Relaxed structures from a DFT study of interstitial H in PbSe (Fm-3m)

They can include metastable forms and reference structures, such as a clean host or a free molecule. Learned potentials proposed many of the starting structures, and made any amorphous part.

A periodic cell (HPb64Se64, atomic moments summing to 0.4 μB), relaxed in r2SCAN+rVV10 with forces of up to 0.21 eV/Å left:
129
Lattice="-12.2813 0 12.2813 0 12.2813 12.2813 -12.2813 12.2813 0" pbc="T T T"
Pb -6.158 6.155 0.02
Pb -0.166 3.075 3.014
Pb -6.157 3.069 3.109
Se -3.09 3.07 3.087
Se -6.146 6.143 3.093
Pb -9.215 6.158 3.079
Pb -3.085 6.163 3.09
Se -9.218 9.208 3.082
Pb -6.137 9.22 3.098
Pb -9.224 12.211 3.089
Se -12.286 12.287 3.079
Se -9.212 6.142 6.148
Se -12.286 9.219 6.15
Pb -12.282 12.299 6.146
Se -12.255 15.352 6.123
Pb -12.28 18.406 6.149
Se -6.137 3.071 6.174
Pb -6.136 6.143 6.171
Se -3.07 6.141 6.159
Pb -12.288 6.161 6.15
Pb -15.354 9.215 6.163
Pb -9.212 9.215 6.159
Se -6.142 9.212 6.164
Pb -3.072 9.208 6.163
Pb -18.419 12.281 6.17
Se -15.351 12.283 6.16
Se -9.211 12.287 6.152
Pb -6.14 12.264 6.169
Pb -15.331 15.353 6.175
Pb -9.145 15.347 6.32
Se -9.225 3.069 9.15
Se -12.293 6.143 9.219
Se -6.152 6.139 9.236
Pb -3.082 6.148 9.229
Pb -15.365 6.157 9.229
Pb -9.222 6.174 9.206
Pb -18.428 9.213 9.238
Se -15.363 9.214 9.228
Pb -12.298 9.214 9.217
Se -9.223 9.212 9.222
Pb -6.147 9.208 9.239
Se -3.081 9.209 9.228
Pb -0.017 9.208 9.217
Se -18.432 12.283 9.237
Pb -15.364 12.274 9.229
Se -12.294 12.282 9.217
Pb -9.223 12.258 9.234
Se -6.151 12.277 9.234
Pb -3.082 12.265 9.231
Se -15.366 15.352 9.231
Pb -12.312 15.351 9.199
Se -9.22 15.352 9.239
Se -12.294 18.421 9.216
Pb -9.223 18.445 9.232
Pb -18.418 15.352 9.258
Pb -6.129 15.35 9.269
Pb -9.342 3.079 12.019
Se -12.331 3.07 12.267
Se -15.37 6.145 12.299
Se -9.235 6.131 12.289
Pb -12.305 6.16 12.287
Se -18.441 9.216 12.304
Pb -15.376 9.215 12.294
Se -12.302 9.212 12.288
Pb -9.234 9.205 12.282
Se -6.159 9.206 12.304
Pb -3.094 9.21 12.294
Se -21.515 12.298 12.29
Pb -18.45 12.303 12.311
Se -15.372 12.282 12.298
Pb -12.306 12.281 12.284
Se -9.23 12.278 12.291
Pb -6.156 12.268 12.303
Se -3.087 12.279 12.3
Se -18.484 15.352 12.349
Pb -15.395 15.352 12.281
Se -12.312 15.352 12.282
Pb -9.245 15.353 12.305
Se -6.171 15.352 12.318
Pb -3.122 15.353 12.279
Pb -18.447 18.4 12.314
Se -15.372 18.422 12.297
Pb -12.305 18.422 12.285
Se -9.23 18.428 12.291
Se -12.302 21.492 12.289
Pb -9.234 21.504 12.283
Pb -12.303 24.543 12.289
H -20.497 15.348 14.351
Pb -12.233 15.351 15.349
Se -9.197 15.352 15.344
Se -12.286 6.137 15.359
Pb -9.223 6.21 15.369
Se -15.357 9.21 15.369
Pb -12.295 9.207 15.359
Se -9.218 9.214 15.364
Pb -15.343 12.247 15.37
Se -18.425 12.292 15.381
Se -12.284 12.278 15.358
Pb -9.214 12.264 15.361
Se -6.145 12.277 15.376
Se -21.541 15.351 15.41
Se -15.288 15.353 15.372
Se -18.426 18.406 15.38
Se -12.285 18.425 15.357
Pb -15.345 18.457 15.368
Pb -18.418 21.48 15.379
Se -15.358 21.494 15.369
Pb -12.296 21.497 15.359
Pb -15.365 24.541 15.371
Pb -18.16 15.344 15.488
Se -12.285 9.204 18.431
Se -15.355 12.278 18.44
Pb -12.286 12.262 18.434
Se -9.212 12.28 18.43
Se -12.271 15.352 18.42
Pb -9.203 15.353 18.378
Se -21.494 18.415 18.432
Pb -18.424 18.441 18.448
Se -15.357 18.426 18.438
Pb -21.493 21.487 18.441
Se -18.423 21.492 18.445
Se -18.402 15.353 18.478
Pb -15.315 15.352 18.474
Se -12.292 12.279 21.502
Se -15.362 15.352 21.512
Pb -12.325 15.353 21.46
Se -18.434 18.425 21.513
Se -21.504 21.492 21.504
Pb -21.503 24.529 21.489

A periodic cell (HPb64Se64, charge +1), relaxed in r2SCAN+rVV10:
129
Lattice="-12.2813 0 12.2813 0 12.2813 12.2813 -12.2813 12.2813 0" pbc="T T T"
Pb -6.158 6.153 0.024
Pb -0.17 3.071 3.021
Pb -6.164 3.071 3.097
Se -3.094 3.072 3.085
Se -6.144 6.143 3.094
Pb -9.212 6.154 3.078
Pb -3.083 6.165 3.088
Se -9.215 9.207 3.082
Pb -6.134 9.218 3.095
Pb -9.218 12.212 3.084
Se -12.284 12.288 3.077
Se -9.212 6.144 6.144
Pb -12.283 6.154 6.149
Se -12.284 9.215 6.149
Pb -12.28 12.296 6.147
Se -12.257 15.354 6.125
Pb -12.28 18.411 6.147
Se -6.135 3.072 6.171
Pb -6.139 6.143 6.17
Se -3.071 6.14 6.157
Pb -15.353 9.215 6.161
Pb -9.211 9.215 6.162
Se -6.143 9.211 6.162
Pb -3.072 9.21 6.162
Pb -18.42 12.282 6.168
Se -15.352 12.285 6.157
Se -9.211 12.289 6.151
Pb -6.139 12.266 6.169
Pb -15.339 15.353 6.175
Pb -9.154 15.353 6.328
Se -9.228 3.072 9.151
Se -12.29 6.143 9.217
Se -6.15 6.139 9.236
Pb -3.081 6.148 9.229
Pb -15.362 6.154 9.229
Pb -9.22 6.175 9.204
Pb -18.428 9.214 9.236
Se -15.361 9.214 9.227
Pb -12.295 9.216 9.219
Se -9.22 9.213 9.222
Pb -6.146 9.209 9.236
Se -3.079 9.211 9.227
Pb -0.014 9.21 9.22
Se -18.432 12.285 9.235
Pb -15.362 12.277 9.229
Se -12.29 12.286 9.219
Pb -9.221 12.259 9.234
Se -6.151 12.282 9.236
Pb -3.08 12.271 9.229
Pb -18.414 15.353 9.249
Se -15.362 15.353 9.23
Pb -12.309 15.353 9.208
Se -9.217 15.353 9.245
Se -12.289 18.421 9.219
Pb -9.22 18.447 9.234
Pb -6.127 15.353 9.271
Pb -9.338 3.073 12.018
Se -12.33 3.072 12.267
Se -15.37 6.144 12.299
Se -9.231 6.13 12.287
Pb -12.303 6.16 12.287
Se -18.437 9.215 12.303
Pb -15.371 9.216 12.295
Se -12.296 9.214 12.29
Pb -9.229 9.207 12.281
Se -6.155 9.21 12.303
Pb -3.089 9.21 12.295
Se -21.512 12.294 12.287
Pb -18.447 12.301 12.313
Se -15.369 12.286 12.298
Pb -12.303 12.283 12.286
Se -9.228 12.282 12.292
Pb -6.158 12.272 12.306
Se -3.088 12.281 12.298
Pb -0.022 12.265 12.286
Pb -15.385 15.354 12.282
Se -12.304 15.354 12.284
Pb -9.231 15.354 12.315
Se -6.166 15.353 12.313
Pb -3.122 15.353 12.277
Pb -18.447 18.405 12.313
Se -15.369 18.421 12.298
Pb -12.302 18.425 12.287
Se -9.228 18.424 12.292
Se -12.296 21.492 12.29
Pb -9.229 21.499 12.281
Se -18.487 15.353 12.353
H -20.503 15.343 14.346
Se -12.283 6.138 15.359
Pb -9.216 6.213 15.365
Se -15.355 9.212 15.368
Pb -12.295 9.211 15.359
Se -9.215 9.218 15.364
Se -18.42 12.293 15.378
Pb -15.339 12.251 15.368
Se -12.278 12.284 15.359
Pb -9.21 12.271 15.359
Se -6.144 12.282 15.375
Se -21.544 15.353 15.42
Se -15.29 15.353 15.376
Pb -12.235 15.355 15.351
Se -9.204 15.353 15.352
Se -18.42 18.414 15.379
Se -12.279 18.424 15.359
Pb -15.338 18.456 15.368
Pb -18.414 21.489 15.376
Se -15.355 21.495 15.368
Pb -12.295 21.495 15.358
Pb -15.365 24.541 15.369
Pb -18.165 15.354 15.486
Se -12.283 9.21 18.43
Se -15.351 12.283 18.438
Pb -12.282 12.271 18.431
Se -9.212 12.281 18.425
Se -12.274 15.353 18.42
Pb -9.203 15.353 18.38
Se -21.493 18.418 18.432
Se -15.351 18.424 18.438
Pb -21.492 21.492 18.443
Se -18.424 21.495 18.443
Se -18.401 15.353 18.482
Pb -15.313 15.354 18.476
Pb -18.42 18.44 18.451
Se -12.29 12.282 21.498
Se -15.363 15.353 21.51
Pb -12.328 15.353 21.458
Se -18.432 18.424 21.517
Se -21.502 21.492 21.503
Pb -21.502 24.531 21.485

A periodic cell (HPb64Se64, charge -1), relaxed in r2SCAN+rVV10:
129
Lattice="-12.2813 0 12.2813 0 12.2813 12.2813 -12.2813 12.2813 0" pbc="T T T"
Pb -6.135 6.133 0.045
Pb -9.219 9.214 0.062
Se -3.07 3.069 3.07
Se -6.146 6.144 3.107
Pb -3.075 6.146 3.074
Pb -12.274 9.201 3.078
Se -9.202 9.2 3.123
Se -12.28 12.278 3.072
Pb -9.203 12.271 3.084
Pb -12.282 15.342 3.07
Pb -6.129 0.047 6.127
Se -6.142 3.114 6.141
Se -9.235 6.122 6.117
Se -3.108 6.144 6.145
Pb -0.045 6.133 6.135
Pb -15.289 9.213 6.134
Se -6.116 9.237 6.114
Se -15.329 12.298 6.139
Pb -12.269 12.271 6.149
Se -12.293 15.332 6.141
Pb -9.214 15.29 6.138
Pb -15.353 15.352 6.145
Pb -6.151 6.151 6.15
Se -12.229 9.201 6.15
Pb -9.192 9.192 6.16
Se -9.2 12.243 6.152
Pb -9.226 0.047 9.224
Se -9.211 3.114 9.21
Pb -15.308 6.133 9.218
Se -12.245 6.144 9.206
Se -6.119 6.122 9.234
Pb -9.202 6.15 9.202
Se -15.401 9.189 9.19
Pb -12.311 9.213 9.22
Se -9.238 9.237 9.236
Pb -6.161 9.193 9.191
Se -3.124 9.201 9.201
Pb -0.063 9.215 9.219
Se -18.446 12.239 9.188
Pb -15.386 12.246 9.206
Se -6.154 12.244 9.199
Se -12.293 12.286 9.217
Pb -9.225 12.287 9.224
Pb -3.085 12.271 9.202
Pb -18.422 15.323 9.212
Se -15.349 15.34 9.214
Pb -6.138 15.29 9.214
Pb -12.264 15.368 9.21
Se -9.2 15.407 9.199
Pb -15.348 18.41 9.216
Se -12.236 18.433 9.197
Se -9.207 6.144 12.244
Se -18.443 9.19 12.232
Se -6.151 9.201 12.228
Pb -18.428 12.246 12.247
Se -9.198 18.433 12.235
Se -12.283 3.069 12.282
Se -15.335 6.136 12.299
Pb -12.278 6.145 12.278
Pb -15.381 9.205 12.252
Se -12.294 9.211 12.293
Pb -9.22 9.213 12.311
Pb -3.078 9.201 12.274
Se -21.494 12.298 12.305
Se -15.357 12.274 12.277
Pb -12.284 12.275 12.283
Se -9.218 12.286 12.292
Pb -6.15 12.271 12.268
Se -3.073 12.278 12.279
Se -18.42 15.34 12.284
Pb -15.353 15.346 12.281
Se -6.142 15.332 12.293
Pb -3.069 15.342 12.282
Pb -21.488 15.352 12.28
Se -12.281 15.351 12.281
Pb -9.21 15.367 12.264
Pb -18.418 18.41 12.287
Se -15.345 18.413 12.288
Pb -12.26 18.422 12.26
Se -12.304 21.489 12.303
Pb -12.285 24.558 12.284
Se -12.299 6.137 15.334
Pb -9.217 6.133 15.307
Pb -18.413 9.213 15.322
Se -15.34 9.211 15.34
Pb -6.134 9.214 15.289
Se -18.417 12.287 15.34
Se -6.141 12.299 15.327
Se -21.492 15.332 15.34
Se -9.214 15.34 15.349
Se -12.289 18.414 15.345
Pb -9.216 18.409 15.346
Se -15.33 21.489 15.329
Pb -15.349 24.558 15.349
Pb -12.252 9.206 15.381
Se -9.191 9.19 15.401
Pb -9.206 12.247 15.385
Pb -15.351 12.275 15.351
Se -12.278 12.275 15.356
Pb -12.281 15.346 15.353
Pb -18.424 15.368 15.37
Se -15.352 15.35 15.352
Pb -6.146 15.352 15.353
Se -18.436 18.433 15.398
Pb -15.374 18.422 15.373
Se -21.622 18.276 18.293
Se -18.26 21.64 18.259
Pb -15.323 9.213 18.413
Se -12.233 9.19 18.443
Pb -12.249 12.247 18.428
Se -9.19 12.238 18.444
Pb -18.41 12.287 18.409
Se -15.342 12.286 18.416
Se -12.285 15.34 18.42
Pb -9.213 15.322 18.421
Se -18.434 15.407 18.434
Pb -15.37 15.367 18.424
Se -15.399 18.433 18.436
Pb -12.288 18.409 18.418
Pb -18.537 18.539 18.536
Pb -21.307 21.301 18.607
H -19.958 20.031 19.957
Pb -18.607 21.302 21.307
Pb -21.38 18.537 21.379
Se -12.307 12.299 21.493
Se -15.341 15.332 21.492
Pb -12.281 15.352 21.488
Se -18.293 18.276 21.622
Se -21.655 21.639 21.654

A periodic cell (HPb64Se64, charge +1), relaxed in r2SCAN+rVV10:
129
Lattice="-12.2813 0 12.2813 0 12.2813 12.2813 -12.2813 12.2813 0" pbc="T T T"
Pb -6.143 6.141 0.009
Se -3.075 3.064 3.073
Se -6.143 6.139 3.095
Pb -3.079 6.136 3.068
Se -9.211 9.206 3.07
Se -12.285 12.277 3.071
Pb -9.223 12.276 3.058
Se -6.14 2.81 6.14
H -6.207 4.295 6.092
Pb -12.271 6.141 6.138
Se -9.185 6.138 6.137
Se -3.098 6.142 6.141
Pb -0.013 6.139 6.137
Pb -6.136 6.535 6.142
Pb -15.32 9.182 6.141
Se -12.283 9.204 6.139
Pb -9.258 9.231 6.135
Se -6.141 9.322 6.139
Se -15.368 12.272 6.14
Pb -12.291 12.271 6.138
Se -9.21 12.283 6.137
Pb -15.277 15.332 6.141
Se -12.279 15.344 6.139
Pb -9.23 15.348 6.134
Pb -12.282 3.065 9.221
Se -9.207 3.064 9.205
Pb -15.344 6.136 9.218
Se -12.28 6.135 9.207
Pb -9.212 6.135 9.201
Se -6.14 6.142 9.183
Pb -3.072 6.137 9.209
Pb -18.421 9.181 9.242
Se -15.354 9.205 9.207
Pb -12.281 9.206 9.221
Se -9.208 9.207 9.204
Se -3.073 9.209 9.208
Se -18.422 12.271 9.195
Pb -15.351 12.274 9.211
Se -12.283 12.277 9.207
Pb -9.219 12.276 9.213
Se -6.141 12.285 9.206
Pb -3.064 12.279 9.218
Se -15.353 15.346 9.209
Pb -12.279 15.347 9.22
Se -9.206 15.347 9.204
Pb -6.139 15.351 9.223
Se -12.282 18.416 9.207
Pb -9.22 18.416 9.213
Pb -12.279 21.487 9.221
Pb -6.14 9.234 9.254
Pb -18.42 15.33 9.285
Pb -15.341 3.066 12.28
Se -12.282 3.066 12.28
Pb -9.224 3.064 12.278
Se -15.355 6.135 12.282
Pb -12.284 6.137 12.278
Se -9.21 6.134 12.276
Pb -6.144 6.139 12.267
Se -18.423 9.204 12.279
Pb -15.341 9.206 12.281
Se -12.282 9.207 12.28
Pb -9.225 9.204 12.275
Se -6.142 9.203 12.279
Se -21.492 12.277 12.277
Pb -18.424 12.271 12.271
Se -15.355 12.277 12.279
Pb -12.283 12.276 12.279
Se -9.21 12.276 12.279
Pb -6.143 12.269 12.28
Se -3.073 12.277 12.282
Pb -0.002 12.275 12.279
Se -18.423 15.344 12.282
Pb -15.342 15.347 12.283
Se -12.282 15.348 12.28
Pb -9.225 15.345 12.273
Se -6.141 15.343 12.277
Se -15.355 18.417 12.279
Pb -12.284 18.418 12.278
Se -9.21 18.415 12.28
Pb -15.341 21.487 12.283
Se -12.282 21.488 12.28
Pb -9.225 21.486 12.275
Pb -12.285 3.065 15.338
Pb -9.226 6.132 15.336
Pb -18.427 9.231 15.304
Pb -12.286 9.204 15.337
Pb -6.146 9.177 15.314
Pb -15.349 12.277 15.343
Pb -9.22 12.27 15.342
Pb -18.427 15.348 15.331
Pb -12.289 15.345 15.337
Pb -6.146 15.321 15.269
Se -18.425 18.411 15.347
Pb -15.349 18.416 15.342
Pb -9.215 18.416 15.348
Pb -12.287 21.487 15.337
Pb -15.353 24.555 15.35
Se -12.286 6.134 15.352
Se -15.358 9.207 15.354
Se -9.211 9.202 15.351
Se -18.425 12.284 15.352
Se -12.283 12.276 15.352
Se -6.144 12.267 15.359
Se -21.492 15.346 15.352
Se -15.358 15.347 15.355
Se -9.211 15.344 15.351
Se -12.282 18.416 15.352
Se -15.358 21.486 15.355
Pb -15.308 9.235 18.422
Se -12.282 9.203 18.42
Pb -9.248 9.176 18.416
Se -15.356 12.285 18.421
Pb -12.283 12.269 18.419
Se -9.204 12.266 18.418
Pb -18.425 12.369 18.418
Se -12.284 15.343 18.421
Pb -9.294 15.32 18.416
Se -18.423 15.356 18.42
Pb -15.339 15.351 18.422
Se -21.497 18.41 18.418
Pb -18.425 18.362 18.419
Se -15.35 18.413 18.421
Se -18.424 21.42 18.419
Pb -18.432 24.257 18.414
Se -12.28 12.277 21.489
Se -15.353 15.348 21.49
Se -18.422 18.413 21.493
Se -21.488 21.485 21.485
Pb -21.494 24.554 21.491

A periodic cell (HPb64Se64, charge +1), relaxed in r2SCAN+rVV10 with forces of up to 0.12 eV/Å left:
129
Lattice="-12.2813 0 12.2813 0 12.2813 12.2813 -12.2813 12.2813 0" pbc="T T T"
Pb -6.169 6.082 0.097
Se -3.08 3.067 3.064
Pb -0.012 3.066 3.058
Se -6.151 6.132 3.071
Se -9.225 9.209 3.05
Se -12.293 12.279 3.058
Pb -9.239 12.28 3.053
Se -6.148 3.085 6.139
Pb -3.073 3.07 6.126
Se -9.214 6.142 6.138
Pb -6.157 6.149 6.119
Se -3.081 6.137 6.135
Se -12.3 9.209 6.127
Pb -9.241 9.211 6.11
Se -6.156 9.211 6.123
Se -15.367 12.278 6.132
Pb -12.298 12.281 6.112
Se -9.22 12.282 6.131
Se -12.287 15.351 6.134
Pb -9.22 15.352 6.131
Pb -18.503 9.568 9.126
Se -9.212 3.084 9.203
Pb -6.15 3.157 9.201
Pb -15.258 6.086 9.183
Se -12.281 6.132 9.201
Pb -9.233 6.148 9.194
Pb -3.078 6.134 9.194
Se -6.152 6.154 9.2
Se -15.392 9.197 9.196
Pb -12.332 9.213 9.187
Se -9.228 9.21 9.195
Pb -6.175 9.162 9.177
Se -3.083 9.198 9.197
Pb -0.033 9.215 9.186
Se -6.15 12.223 9.201
Pb -3.053 12.245 9.196
Pb -15.329 12.287 9.197
Se -12.295 12.277 9.198
Pb -9.258 12.262 9.193
Se -18.437 12.385 9.195
Pb -6.127 15.08 9.227
Se -15.357 15.35 9.203
Pb -12.288 15.343 9.199
Se -9.198 15.358 9.204
Se -12.298 18.419 9.202
Pb -9.309 18.43 9.197
Se -18.436 9.195 12.24
Pb -15.389 9.195 12.245
Se -12.288 3.066 12.272
Pb -9.226 3.069 12.278
Se -15.363 6.128 12.27
Pb -12.299 6.138 12.279
Se -9.217 6.136 12.27
Pb -6.158 6.133 12.273
Se -12.298 9.206 12.264
Pb -9.248 9.205 12.26
Se -6.154 9.197 12.268
Pb -3.086 9.203 12.266
Pb -6.156 12.243 12.298
Se -21.5 12.277 12.265
Pb -18.436 12.285 12.303
Se -15.366 12.274 12.266
Pb -12.298 12.272 12.277
Se -9.22 12.276 12.265
Se -3.083 12.273 12.268
Pb -0.015 12.275 12.278
Se -18.43 15.349 12.275
Pb -15.359 15.34 12.274
Se -12.288 15.346 12.271
Pb -9.23 15.342 12.268
Se -6.147 15.328 12.277
Pb -3.074 15.341 12.278
Se -15.361 18.412 12.272
Pb -12.302 18.416 12.277
Se -9.218 18.417 12.275
Se -12.293 21.486 12.265
Pb -9.231 21.487 12.259
Pb -15.354 6.138 15.334
Se -12.29 6.138 15.343
Pb -9.237 6.139 15.33
Pb -18.446 9.213 15.3
Se -15.369 9.206 15.335
Pb -12.31 9.212 15.323
Se -9.224 9.208 15.337
Pb -6.165 9.215 15.317
Se -18.435 12.277 15.337
Pb -15.356 12.273 15.335
Se -12.293 12.279 15.339
Pb -9.241 12.281 15.333
Se -6.153 12.276 15.34
Pb -3.073 12.276 15.336
Pb -18.434 15.344 15.346
Se -15.362 15.347 15.345
Pb -12.295 15.345 15.339
Pb -6.154 15.336 15.345
Se -21.499 15.351 15.345
Se -9.219 15.35 15.343
Se -18.431 18.419 15.335
Pb -15.356 18.416 15.331
Se -12.291 18.42 15.342
Pb -9.242 18.42 15.339
Se -15.368 21.486 15.34
Pb -12.307 21.494 15.326
Pb -18.435 18.432 18.322
Pb -12.302 6.139 18.396
Pb -15.373 9.206 18.386
Se -12.295 9.208 18.408
Pb -9.247 9.214 18.386
Pb -18.439 12.263 18.375
Se -15.368 12.277 18.413
Pb -12.3 12.281 18.392
Se -9.22 12.283 18.412
Pb -6.157 12.322 18.36
Pb -15.365 15.344 18.404
Se -18.429 15.359 18.436
Se -12.29 15.35 18.414
Pb -9.232 15.355 18.401
Se -21.493 18.425 18.42
Se -15.358 18.418 18.415
Pb -12.294 18.42 18.391
Se -18.44 21.509 18.418
Pb -15.372 21.489 18.401
Se -12.292 12.276 21.48
Pb -9.273 12.321 21.475
Se -15.357 15.329 21.486
Pb -12.289 15.337 21.479
Se -18.43 18.224 21.483
Se -21.494 21.507 21.474
H -18.061 19.616 21.879

A periodic cell (HPb27Se27, charge +1), relaxed in r2SCAN+rVV10 with forces of up to 0.25 eV/Å left:
55
Lattice="9.2109 0 -9.2109 0 9.2109 -9.2109 9.2109 9.2109 0" pbc="T T T"
Pb 15.386 15.354 -18.331
Se 9.16 9.18 -15.381
Se 12.22 12.274 -15.36
Pb 6.142 9.222 -15.33
Pb 15.324 12.289 -15.309
Se 15.278 15.344 -15.325
H 13.371 14.629 -12.857
Se 9.251 6.113 -12.313
Se 12.249 9.146 -12.314
Se 6.114 9.228 -12.289
Pb 9.226 9.22 -12.269
Pb 6.117 12.275 -12.252
Se 9.148 12.256 -12.312
Se 15.279 12.341 -12.287
Se 12.143 15.296 -12.31
Pb 6.422 6.226 -12.192
Pb 15.37 9.281 -12.246
Pb 12.194 12.097 -12.237
Se 9.195 15.321 -9.261
Se 9.182 3.048 -9.242
Pb 6.145 3.06 -9.185
Se 6.123 6.141 -9.216
Pb 9.234 6.121 -9.174
Se 12.271 6.108 -9.247
Pb 0.022 9.189 -9.197
Se 3.047 9.171 -9.249
Pb 6.163 9.236 -9.15
Se 9.184 9.178 -9.248
Pb 12.3 9.204 -9.181
Se 15.327 9.198 -9.224
Pb 3.079 12.243 -9.178
Se 6.11 12.288 -9.22
Pb 9.205 12.251 -9.191
Se 12.251 12.252 -9.232
Pb 3.1 6.107 -9.109
Pb 12.215 6.153 -6.271
Pb 9.181 3.035 -6.15
Se 6.079 3.068 -6.151
Se 9.15 6.113 -6.163
Se 12.223 9.193 -6.165
Se 9.157 12.261 -6.167
Pb 9.188 15.329 -6.194
Se 3.014 6.119 -6.15
Pb 6.123 6.146 -6.134
Pb 3.065 9.208 -6.145
Se 6.081 9.196 -6.143
Pb 9.193 9.205 -6.133
Pb 12.26 12.259 -6.147
Pb 3.107 0.084 -3.064
Se 3.018 3.044 -3.091
Pb 3.075 6.108 -3.065
Pb 8.973 6.081 -3.093
Se 6.092 6.163 -3.074
Se 9.182 9.162 -3.102
Pb 9.176 12.218 -3.074

A periodic cell (HPb64Se64, charge +1), relaxed in r2SCAN+rVV10 with forces of up to 0.14 eV/Å left:
129
Lattice="-12.2813 0 12.2813 0 12.2813 12.2813 -12.2813 12.2813 0" pbc="T T T"
Pb -6.103 3.074 3.106
Se -3.06 3.069 3.055
Se -6.139 6.142 3.067
Pb -9.205 6.165 3.095
Pb -12.282 9.214 3.084
Se -9.215 9.221 3.074
Pb -6.14 9.215 3.085
Se -12.288 12.284 3.069
Pb -9.217 12.291 3.094
Se -6.149 3.075 6.138
Pb -3.089 3.071 6.12
Se -9.216 6.147 6.146
Se -3.074 6.14 6.135
Pb -12.285 6.153 6.142
Pb -6.142 6.157 6.142
Se -12.286 9.213 6.141
Se -6.146 9.215 6.141
Pb -3.082 9.211 6.138
Se -15.36 12.283 6.134
Pb -12.287 12.271 6.149
Se -9.221 12.292 6.149
Pb -6.152 12.277 6.146
Se -12.291 15.355 6.116
Pb -9.207 3.08 6.166
Pb -9.211 9.226 6.154
Pb -9.208 15.36 6.167
Pb -12.348 15.385 9.073
Se -9.237 3.081 9.219
Pb -6.182 3.077 9.185
Se -12.29 6.141 9.211
Se -6.152 6.146 9.212
Pb -9.22 6.164 9.22
Pb -3.084 6.152 9.209
Se -15.362 9.209 9.209
Pb -12.291 9.217 9.197
Se -9.224 9.223 9.219
Pb -6.156 9.22 9.203
Se -3.081 9.214 9.211
Se -18.442 12.287 9.212
Pb -15.367 12.272 9.197
Se -12.302 12.294 9.223
Pb -9.232 12.305 9.233
Se -6.157 12.291 9.215
Pb -3.09 12.283 9.21
Se -15.387 15.351 9.197
Se -9.24 15.364 9.244
Se -12.29 18.431 9.206
H -11.201 14.676 11.711
Pb -15.576 15.306 12.236
Pb -15.299 3.061 12.271
Se -12.277 3.068 12.276
Pb -9.245 3.087 12.297
Se -15.347 6.131 12.275
Pb -12.275 6.13 12.28
Pb -18.387 6.182 12.282
Se -9.214 6.152 12.285
Pb -6.147 6.167 12.283
Pb -21.487 9.242 12.289
Se -18.43 9.215 12.282
Pb -15.377 9.188 12.278
Se -12.293 9.182 12.283
Pb -9.208 9.236 12.287
Se -6.148 9.219 12.282
Pb -3.083 9.201 12.279
Pb -12.359 12.117 12.317
Se -21.515 12.296 12.288
Pb -18.462 12.26 12.283
Se -15.389 12.272 12.278
Se -9.247 12.322 12.288
Pb -6.148 12.259 12.281
Se -3.085 12.282 12.279
Pb -0.016 12.279 12.285
Se -18.47 15.354 12.277
Se -12.405 15.356 12.28
Se -6.068 15.362 12.283
Se -15.341 18.4 12.276
Se -9.198 18.44 12.287
Pb -12.245 18.538 12.267
Se -12.285 21.508 12.282
Pb -8.915 15.435 12.355
Se -12.28 6.135 15.346
Se -15.353 9.21 15.347
Se -6.146 12.288 15.348
Pb -24.555 15.348 15.347
Se -15.339 15.349 15.325
Se -18.42 18.423 15.349
Pb -15.342 18.414 15.342
Se -12.275 18.414 15.342
Se -15.352 21.491 15.347
Pb -15.354 24.55 15.348
Pb -15.35 6.147 15.357
Pb -12.282 9.195 15.373
Se -9.213 9.221 15.354
Se -18.432 12.288 15.35
Pb -15.364 12.28 15.362
Se -12.289 12.275 15.357
Pb -9.209 12.283 15.358
Se -21.493 15.36 15.358
Pb -18.426 15.355 15.375
Se -9.194 15.363 15.36
Pb -21.484 18.432 15.36
Pb -18.419 21.495 15.362
Pb -12.247 15.334 15.453
Pb -12.284 6.159 18.411
Se -12.286 9.215 18.423
Pb -9.209 9.223 18.432
Se -15.36 12.285 18.421
Pb -12.289 12.272 18.437
Se -9.221 12.292 18.426
Pb -6.15 12.274 18.423
Se -18.429 15.357 18.423
Pb -15.362 15.353 18.408
Se -12.285 15.353 18.432
Se -21.495 18.428 18.426
Pb -18.42 18.436 18.422
Se -15.353 18.421 18.417
Se -18.427 21.497 18.422
Pb -15.361 21.49 18.416
Pb -12.292 9.228 21.481
Se -12.299 12.29 21.496
Pb -9.225 12.286 21.493
Pb -18.429 15.357 21.464
Se -15.365 15.353 21.488
Pb -12.3 15.357 21.484
Pb -21.492 18.431 21.49
Se -18.427 18.424 21.495
Pb -15.356 18.422 21.477
Se -21.504 21.502 21.501
Pb -18.435 21.498 21.48
